formula & symmetry & case & measured & functional & remark & result \\
\hline
Al2 O3 & Pnma, orthorhombic & - & Al2 O3 (corundum, R-3c): refractive index = 1.76 (average value) & DFT-r2SCAN & - & min. optical phonon freq. at Γ (imag. as negative) -25.42 cm^-1; long-wavelength refractive index n$_{∞}$ averaged over polarisation directions 1.669 \\
Al1 Ca1 Pd1 Si2 & I$\bar{4}$m2, tetragonal & ε$_{biax}$ = +3.6% in the (100) plane & - & optB88-vdW & - & density of states N(E) averaged over approximately E$_{F}$ ± 0.2 eV 0.225 states/eV per atom; total energy per atom referenced to zero strain 24.88 meV/atom; mean biaxial stress (tension positive) 6.013 GPa \\
alpha-AgGaO$_{2}$ & - & - & AgGaO2 (Pna21): volume = 13.59 Å³/atom (293 K, diffraction) & DFT-r2SCAN & - & volume 12.0 A^3/atom \\
Nb1 S2 Se2 Sn1 & P$\bar{3}$m1, trigonal & ε$_{biax}$ = -1.2% in the (0001) plane & - & SG4 & - & density of states N(E) averaged over approximately E$_{F}$ ± 0.2 eV 0.359 states/eV per atom \\
In4BAs2PSb2 & Cm & -1.6% biaxial strain in the (001) plane & - & DFT-HSE06 & - & volume 26.1 A^3/atom \\
Mo1 W3 & Cmcm, orthorhombic & - & - & DFT-HSE06 & doubtful: it includes the strain energy of another functional's geometry & formation enthalpy 0.00 eV per atom \\
F1 Te1 Y1 & R$\bar{3}$m, rhombohedral & - & - & DFT-PBEsol & - & formation enthalpy -2.54 eV per atom \\
As1 Ca1 La1 Te1 & R3m, rhombohedral & - & - & DFT-r2SCAN & - & m$_{h}$* (harmonic average over directions) 0.579 m₀ \\
Cu1 O1 Se1 Y1 & P4/nmm, tetragonal & pressurized to 7.5 GPa & - & DFT-PBEsol & - & volume 14.7 A^3/atom \\
Au2 Ba1 Ga1 & R$\bar{3}$m, rhombohedral & - & - & SCAN & - & formation enthalpy -0.72 eV per atom \\
Au3 Cr1 & Pm$\bar{3}$m, cubic & - & - & DFT-r2SCAN & - & formation enthalpy -0.06 eV per atom \\
Eu1 F1 Mn1 Sb1 & Pmmn, orthorhombic & pressurized to 4.5 GPa & - & DFT-r2SCAN & - & largest local spin magnetic moment μ$_{spin}$ 6.758 μ_B \\
B3NP2 & Imm2 & +2.4% uniaxial strain along [001] & - & DFT-r2SCAN & - & min. optical phonon freq. at Γ (imag. as negative) 308.9 cm^-1; mean phonon thermal conductivity κ$_{ph}$ at a temperature of 300 K 85.33 W/m-K; Tr(κ$_{L}$)/3 at room temperature with zero isotopic mass variance 89.60 W/m-K \\
Mn1 Pd5 & P$\bar{6}$2m, hexagonal & - & - & DFT-r2SCAN & not the ground state & volume 15.0 A^3/atom \\
As3 Ga1 In5 P1 Sb2 & P1, triclinic & - & - & MACE-MPA-0+D3(BJ) (machine-learned potential) & - & volume 29.1 A^3/atom \\
VCo3Ga2 & Cmmm & - & - & PBEsol+DMFT & - & largest long-lived d-shell local moment in the paramagnetic state 0.402 μ_B; highest instantaneous on-site magnetic moment of the d electrons 1.841 μ_B; quasi-particle mass in units of the bare band mass 1.650 \\